{"formula": "Tl2SnS3", "sg": "Pnma", "xc": "DFT (r2SCAN)", "volume [A^3/atom]": 29, "experimental value": "Tl2SnS3 (C2/m): volume = 27.15 Å³/atom (diffraction)"}
{"formula": "wurtzite-derived Mg2SbN3", "sg": "Cmc21", "xc": "hybrid DFT (HSE06)", "volume [A^3/atom]": 13}
{"formula": "Rb2KCuCl6", "sg": "P21/c", "xc": "r²SCAN+rVV10", "volume [A^3/atom]": 28}
{"formula": "hexagonal Sc-Rh-Sn compound Sc2Rh3Sn3", "sg": "P63/mcm", "xc": "DFT (PBE)", "volume [A^3/atom]": 19}
{"formula": "tetragonal BaCd2CoO5 (barium cadmium cobalt oxide)", "sg": "I4/mcm", "xc": "DFT (r2SCAN)", "volume [A^3/atom]": 14}
{"formula": "cubic CsRbNb2Cl6 (cesium rubidium niobium chloride)", "sg": "Fm-3m", "xc": "DFT (r2SCAN)", "volume [A^3/atom]": 27}
{"formula": "triclinic Cs2AuP7 (cesium gold phosphide)", "sg": "P1", "xc": "r²SCAN+rVV10", "volume [A^3/atom]": 32}
{"formula": "cubic Na-Au compound NaAu2", "sg": "Fd-3m", "xc": "DFT (r2SCAN)", "volume [A^3/atom]": 20, "experimental value": "volume = 20.16 Å³/atom (diffraction)"}
{"formula": "KAgSe", "sg": "P4/nmm", "xc": "DFT (r2SCAN)", "volume [A^3/atom]": 26, "experimental value": "volume = 25.84 Å³/atom (diffraction)"}
{"formula": "SrPbCu2O4", "sg": "I4mm", "xc": "DFT (r2SCAN)", "volume [A^3/atom]": 14}
{"formula": "Fe2GeO5", "sg": "P-1", "xc": "DFT (r2SCAN)", "volume [A^3/atom]": 11}
{"formula": "orthorhombic HfNiSi (hafnium nickel silicide)", "sg": "Pnma", "xc": "DFT (PBEsol)", "volume [A^3/atom]": 14}